Cu1 Nb13 O33 (space group C2/m); DFT-PBEsol; V/N 14.1 Å³/atom; vs lab value: volume = 14.04 Å³/atom (294 K, diffraction)
Ba1 Cu4 P2 (space group R-3m), (0001)-plane biaxial strain: -2%; DFT-r2SCAN; V/N 16.2 Å³/atom
Co1 Ge2 Ni7 Si2 (space group Pm), (010)-plane biaxial strain: -2%; DFT-r2SCAN; V/N 10.9 Å³/atom
Al1 Ga2 P3 (space group Cm); PBEsol+D3; V/N 20.3 Å³/atom
Ca1 Co1 Ni1 Sn2 (space group I-4m2); DFT-PBEsol; V/N 19.7 Å³/atom
Ag1 Al1 Pd1 Zn1 (space group P-43m); DFT-r2SCAN; V/N 14.9 Å³/atom
Ge2 Ni7 V1 (space group I4/mmm); AM05; V/N 12.2 Å³/atom
Hf1 Ir1 Mn1 Rh1 (space group F-43m); SOGGA11; V/N 16.1 Å³/atom
CaMnF6 (space group R-3); PET-OMat-S+D3(BJ) (machine-learned potential); V/N 14.5 Å³/atom
Ni3 Ru1 V2 (space group P4/mmm); DFT-r2SCAN; V/N 11.8 Å³/atom
L10 NiFe; DFT-r2SCAN (remark: not the ground state); V/N 11.2 Å³/atom; vs lab value: volume = 11.49 Å³/atom (diffraction)
LiNbO3-type ZnGeO3 (space group R3c); SevenNet-l3i5 (machine-learned potential); V/N 10.0 Å³/atom
Ga1 Mo4 Se4 Te4 (space group F-43m), (001)-plane biaxial strain: -1.5%; PET-OMat-S (machine-learned potential); V/N 23.3 Å³/atom; vs lab value: unstrained Ga1 Mo4 Se4 Te4 (F-43m): volume = 23.03 Å³/atom (diffraction)
P1 Pd1 Y1 (space group P-6m2); DFT-r2SCAN; V/N 18.9 Å³/atom
Mn1 Pd11 (space group Immm), FM ordering; DFT-PBEsol; V/N 14.5 Å³/atom
Nb1 Pd1 (space group P4/mmm); DFT (LDA); V/N 15.4 Å³/atom